Calculated properties

rev-vdW-DF2 run on lithium metaborate (space group I-42d) finished: formation energy per atom = -2.5 eV/atom; vs expt.: LiBO2 (P21/c): formation enthalpy -1032.2 kJ/mol (298.15 K)
r2SCAN run on Sr(OH)Br (space group C2/m) finished: volume = 21 Å^3/atom
r2SCAN run on SrRuF5 (space group C2/c) finished: volume = 17 Å^3/atom
r2SCAN+rVV10 run on AgKRbAs (space group Ama2) finished: ρ = 4.17 g cm⁻³, ΔE vs. competing phases = 6 meV per atom, E_coh per atom = 2.46 eV/atom
r2SCAN run on TcLi5O6 (space group C2/m) finished: partial charge on oxygen from Bader analysis = -1.20 e
HSE06 run on Sr3Pb2Ta4O15 (space group P-3c1) finished: formation energy per atom = -2.8 eV/atom
r2SCAN run on MnCsTe2 (space group I-4m2) finished: max. atomic moment = 4.18 Bohr magnetons, magnetic polarization J = 0.31 T, absolute value of the spin polarization at E_F = 100 %, FM stabilisation energy against the most favourable competing order = 25 meV per magnetic atom
r2SCAN+U run on YCu3Cr4O12 (space group Im-3) finished: formation energy per atom = -2.0 eV/atom
HSE06 run on TlLiSO4 (space group P6_3) finished: formation energy per atom = -1.6 eV/atom
r2SCAN run on SnNi4Li3O8 (space group C2/m) finished: formation energy per atom = -1.6 eV/atom
r2SCAN run on LaMnO3 (space group Pnma) finished: magnetic moment = 0.8 μB/atom
r2SCAN+U run on FeHgRbF6 (space group F-43m) finished: ρ = 4.99 g cm⁻³, ΔE vs. competing phases = 41 meV per atom
DD-r2SCANH with spin-orbit coupling run on sodium orthogermanate (space group P-1) finished: computed band gap E_g = 7.0 eV
r2SCAN run on Sn9Rb4 (space group I4mm) finished: volume = 42 Å^3/atom
r2SCAN run on Zr5Sb3P (space group P6_3/mcm) finished: shear modulus = 60 GPa, Young's modulus = 154 GPa
r2SCAN run on BeLi6O4 (space group P4_2/nmc) finished: magnetic moment = 0.0 μB/atom
r2SCAN+U+rVV10 run on MnKO2 (space group Cm) finished: magnetic moment = 0.0 μB/atom
LAK run on Ba2MgP2 (space group Cmc21) finished: magnetic moment = 0.0 μB/atom
r2SCAN+D3 run on Sb6O13 (space group C2) finished: magnetic moment = 0.0 μB/atom
r2SCAN run on RhSbSe (space group P2_13) finished: bulk modulus K = 122 GPa
r2SCAN run on UIrSi (space group Pnma) finished: computed band gap E_g = 0.0 eV
r2SCAN+U run on ferric oxide (space group C2/m) finished: ρ = 4.81 g cm⁻³, ΔE vs. competing phases = 164 meV per atom; vs expt.: Fe2O3 (hematite, R-3c): density 5.27 g/cm³ (298 K)
r2SCAN+rVV10 run on AgKTe (space group Pnma) finished: magnetic moment = 0.0 μB/atom
r2SCAN+rVV10 run on mercuric oxide (space group P6_3/mmc) finished: ρ = 12.89 g cm⁻³, ΔE vs. competing phases = 182 meV per atom, E_coh per atom = 2.06 eV/atom, electronic DOS g(E_F) = 0.28 per eV per atom; vs expt.: HgO (Pnma): density 11.14 g/cm³ (298 K), cohesive energy 400 kJ/mol (heats of formation)
r2SCAN+rVV10 run on ScCuCaTe3 (space group Cmcm) finished: formation energy per atom = -1.2 eV/atom
r2SCAN+rVV10 run on NbICl (space group P-1) finished: formation energy per atom = -0.9 eV/atom
PBE run on TiWP2 (space group P-6m2) finished: magnetic moment = 0.0 μB/atom
r2SCAN0 run on rubidium tetrafluoroaluminate (space group P4/mbm) finished: volume = 13 Å^3/atom; vs expt.: volume 13.75 Å³/atom (diffraction)
r2SCAN+U run on Co4B6O13 (space group I-43m) finished: max. AM spin splitting = 0.25 eV, average altermagnetic (AM) splitting of opposite-spin bands = 0.041 eV, energy of the lowest non-altermagnetic order relative to the lowest altermagnetic order = 0.0 meV per magnetic atom
r2SCAN run on RaBa2(O2)3 (space group I4/mmm) finished: computed band gap E_g = 2.7 eV
PBE run on SnIrU (space group P-62m) finished: magnetic moment = 0.7 μB/atom
r2SCAN run on MnLi4O3 (space group Imm2) finished: formation energy per atom = -1.9 eV/atom